First-principles data

formula & symmetry & case & theory & result & experimental value \\
\hline
LuOH & R-3m & - & GGA-PBEsol & Debye characteristic temperature from elastic data 384.2 K & - \\
ZrNi2Si2 & I4/mmm & +1.5% uniaxial strain along [001], other dimensions held & r2SCAN+rVV10 & DOS near E_F (about ±0.2 eV) 0.566 states/eV per atom; total energy per atom referenced to zero strain 2.657 meV per atom; longitudinal stress in uniaxial tension (+) or compression (−) 4.247 GPa & - \\
Ge4SnSSe4 & R3m, rhombohedral & [1-100] axis strained uniaxially by +1.5% & GGA-PBEsol & total energy per atom referenced to zero strain 1.081 meV per atom; longitudinal stress in uniaxial tension (+) or compression (−) 0.914 GPa & - \\
zinc orthovanadate (Zn3V2O8) & P-1, triclinic & - & GGA-PBEsol & calculated direct band gap 2.592 eV & Zn3V2O8 (Cmce): band gap = 2.96 eV (powder, UV-vis absorption edge with integrating sphere) \\